DFT results

crystal	space group	case	functional	remark	result	measured
TiTeSe$_2$	Pm	+3.6% strain applied along the [100] axis	r2SCAN+D3(BJ)	doubtful: the average over energy may be far from the value at the Fermi level itself, and can even change the other way	D(E) averaged from about 0.2 eV below to about 0.2 eV above E$_F$ 0.188 states/eV per atom	-
C$_5$H$_{10}$N$_2$O$_6$	P2$_1$	under 2 GPa	HLE17	-	calculated electronic band gap 5.19 eV	-
MnTcF6	Fm-3m	spins ferromagnetic	WC	-	magnetic moment per atom 0.25 μ_B/atom	-
LiGa$_3$	Pm$\bar{3}$m	-	HSE06	-	mean atomic volume 16.3 Å³ per atom	-
P$_4$S$_9$ (tetraphosphorus nonasulfide)	P2$_1$/c	+1% strain applied along the [100] axis	HSE06+D3(BJ)	-	calculated lowest direct bandgap 3.523 eV	-
La$_3$CuGeS$_7$	P6$_3$	-	HSE06	-	calculated lowest direct bandgap 2.927 eV	band gap 2.57 eV (hexagonal, approximate value)
TaPbSe$_2$	P6$_3$/mmc	-	BEEF-vdW	-	mean atomic volume 25.3 Å³ per atom	TaPbSe2 (P-6m2): volume 23.96 Å³/atom (diffraction)
Y$_2$AgCd	P4/mmm	biaxially strained by +2.4% in the (001) plane	mBEEF	-	mean atomic volume 25.8 Å³ per atom	-
C$_5$Br$_8$F$_4$N$_2$O	C2/c	-	LDA	-	CBM effective mass 2.25 mₑ	-
Nb$_4$MnRu	Pmmn	-	r2SCAN	-	formation energy from the elements -0.10 eV atom⁻¹	-
ordered Pb2Cu2Te0.5S0.5Se2	P-1, no. 2	+2.4% biaxial strain in the (100) plane	PBEsol	-	total energy per atom referenced to zero strain 2.980 meV/atom; average in-plane stress (σ$_{xx}$ + σ$_{yy}$)/2 (tensile > 0) 0.821 GPa	-
ordered TiSi$_{1.25}$Ge$_{0.75}$	Cm	-	r2SCAN	-	formation energy from the elements -0.48 eV atom⁻¹	-
Ba2ZnSeO6	Fm-3m	-1.2% uniaxial strain along [001]	PBEsol	-	total energy per atom referenced to zero strain 0.386 meV/atom; stress along the uniaxial loading direction (positive for tension) -0.816 GPa	-
CaTiPb$_2$O$_6$	F$\bar{4}$3m	-	SevenNet-0 (machine-learned potential)	-	formation energy from the elements -1.93 eV atom⁻¹	-
Zn$_2$TiO$_4$ (zinc orthotitanate)	P4$_3$22	-	r2SCAN	doubtful	harmonic average of the effective mass of holes over crystal directions 1.658 mₑ	-
In2GaSbN4	Amm2	on the lattice of In2GaAlN4	LAK	-	D(E) averaged from about 0.2 eV below to about 0.2 eV above E$_F$ 0.231 states/eV per atom	-
Mn5Al	Cmmm	-	LDA	-	calculated electronic band gap 0.00 eV	-
Cd$_8$S$_5$SeTe$_2$	P2/m	-	PBEsol	-	mean atomic volume 21.9 Å³ per atom	-
Sr$_5$O$_4$Se	C2/m	-	MACE-MPA-0 (machine-learned potential)	-	G$_{VRH}$ 29.56 GPa; E$_{Hill}$ 73.30 GPa; ν (Hill average) 0.240; longitudinal acoustic velocity (polycrystalline average) 4.330 km s⁻¹; isotropic aggregate V$_S$ 2.533 km s⁻¹; Debye temperature from elastic constants 303.4 K	-
pseudobrookite-type aluminum titanate	-	(001)-plane biaxial strain: +2.4%, cell clamped out of plane	revTPSS	-	calculated electronic band gap 3.05 eV	-
Ir$_2$Co$_5$Ni$_3$	P3m1	-	PBEsol	-	D(E) averaged from about 0.2 eV below to about 0.2 eV above E$_F$ 1.196 states/eV per atom; spin polarisation in the vicinity of the Fermi level -33.39 %; maximum local spin moment 1.740 μ_B	-
K2CdGeSe4	I-4	-	MS-B86bl	doubtful: it includes the strain energy of another functional's geometry	formation energy from the elements -0.79 eV atom⁻¹	-
TiCoNi$_4$Al$_8$	P2/m	-	MACE-MPA-0 (machine-learned potential)	-	lowest zone-centre optic mode frequency (negative when imaginary) 102.0 cm⁻¹	-
TaNb$_3$Mo$_3$Al	R3	(11$\bar{2}$0)-plane biaxial strain: +1.5%, cell clamped out of plane	r2SCAN	-	calculated electronic band gap 0.00 eV	-
Ba$_2$FePbO$_6$	Fm$\bar{3}$m	-	PBEsol	not the ground state; doubtful	mean NN distance 2.121 Å	-
HgTl$_2$PbBr$_4$	C2/m	-	DD-PBE0	-	calculated electronic band gap 2.69 eV	-
C$_6$H$_6$Br$_2$As$_2$O	P$\bar{1}$	-	r2SCAN0	-	calculated lowest direct bandgap 1.686 eV	-
B$_2$GaAl$_2$N$_5$	I$\bar{4}$m2	-	HSE06	-	calculated electronic band gap 4.29 eV	-
Ga4AlBP4Sb2	Cm	-	SevenNet-l3i5 (machine-learned potential)	-	mean atomic volume 21.4 Å³ per atom	-
Nb$_{10}$Si$_6$C	P$\bar{3}$1m	-	PBEsol	-	mean atomic volume 15.0 Å³ per atom	-
RbPtO$_6$I	P$\bar{3}$1m	-	SevenNet-0 (machine-learned potential)	-	formation energy from the elements -0.58 eV atom⁻¹	-
CuCo$_3$Al$_2$	P4/mmm	-	PBEsol	-	mean atomic volume 11.1 Å³ per atom	-